[DFT-r2SCAN] Na(C2H5O2N)(NO3) (Cc, monoclinic) (remark: signs depend on the cell's orientation): second harmonic generation (SHG) coefficient d32 = -0.43 pm/V, second harmonic generation (SHG) coefficient d31 = 0.41 pm/V, second harmonic generation (SHG) coefficient d33 = 0.37 pm/V, second harmonic generation (SHG) coefficient d13 = -0.26 pm/V, second harmonic generation (SHG) coefficient d12 = 0.25 pm/V, second harmonic generation (SHG) coefficient d11 = -0.24 pm/V
[r²SCAN+rVV10 and r²SCAN] Ag2GeTe2Se (Cmc21) (remark: signs depend on the cell's orientation): piezo coefficient d15 = -4.4 pC/N, piezo coefficient d24 = 5.7 pC/N, piezo coefficient d31 = 4.6 pC/N, piezo coefficient d32 = -3.9 pC/N, piezo coefficient d33 = -3.9 pC/N
[r²SCAN+rVV10] ZnMnGa4Se8 (P-4): net magnetic moment μ = 0.00 μ_B/atom
[DFT-r2SCAN] Cu2Sc2Ge4O13 (P21/m): vibrational free energy F_vib at T = 50 K = 74 meV per atom, vibrational free energy F_vib at T = 100 K = 72 meV per atom, vibrational free energy F_vib at T = 200 K = 63 meV per atom, vibrational free energy F_vib at T = 298 K = 47 meV per atom, vibrational free energy F_vib at T = 600 K = -36 meV per atom, vibrational free energy F_vib at T = 1000 K = -200 meV per atom
[DFT-r2SCAN] Zr10Ge6C (P-31m, trigonal): superconducting gap Δ = 0.024 meV, London magnetic penetration depth = 98 nm, coherence length = 1900 nm, phonon-enhanced Sommerfeld coefficient = 24 mJ/(K² mol of formula units), N_↑(EF) + N_↓(EF) = 0.43 per eV per atom, plasma frequency = 2.3 eV
[DFT-r2SCAN] AlBaF6 (R-3m, rhombohedral): Ba c-axis RMS displacement at 298 K = 0.102 Å, rms vibrational amplitude of barium in a direction perpendicular to c at 298 K = 0.116 Å, Al c-axis RMS displacement at 298 K = 0.091 Å, rms vibrational amplitude of aluminum in a direction perpendicular to c at 298 K = 0.107 Å, F c-axis RMS displacement at 298 K = 0.130 Å, rms vibrational amplitude of fluorine in a direction perpendicular to c at 298 K = 0.150 Å
[r²SCAN and r²SCAN+rVV10] AlCdAgTe3 (Cm, monoclinic): ε∞ = 7.70, ionic dielectric constant = 2.37, refractive index (RI) = 2.78, refractive index anisotropy (Δn) = 0.037, R (below Eg) = 0.221, high-frequency polarizability α∞ = 31.4 Å³ per formula unit
[DFT-r2SCAN] tarbuttite (Zn2PO5H) (remark: without LO-TO splitting): ω_max(Γ) = 3634 1/cm [expt.: highest zone-centre phonon 3446 cm⁻¹ (Raman spectroscopy)]
[DFT-r2SCAN] AlNiGd3S7 (P6_3, hexagonal) (remark: without LO-TO splitting): ω_max(Γ) = 483 1/cm
[r²SCAN+SOC] In2ZnSe3S (P1, triclinic), p-type transport: peak thermoelectric power factor per relaxation time at room temperature = 9.5 ×10¹⁰ W/(m K² s), peak thermoelectric power factor per relaxation time at 600 K = 31 ×10¹⁰ W/(m K² s), peak thermoelectric power factor per relaxation time at 900 K = 53 ×10¹⁰ W/(m K² s)
[DFT-r2SCAN] PdLi2O2 (Immm, orthorhombic): upper limit of the phonon spectrum = 675 1/cm, highest zone-center longitudinal optical phonon frequency = 675 1/cm, DOS-weighted average phonon frequency ωav = 376 1/cm, Debye temp. (from avg. phonon frequency) = 721 K, width of the largest phonon bandgap = 0 1/cm, zero-point energy = 69.9 meV per atom
[DFT-r2SCAN] Ba3(BO3)As (P63/mmc): per-axis rms displacement of Ba atoms from equilibrium at 0 K = 0.040 Å, per-axis rms displacement of B atoms from equilibrium at 0 K = 0.055 Å, per-axis rms displacement of As atoms from equilibrium at 0 K = 0.048 Å, per-axis rms displacement of O atoms from equilibrium at 0 K = 0.063 Å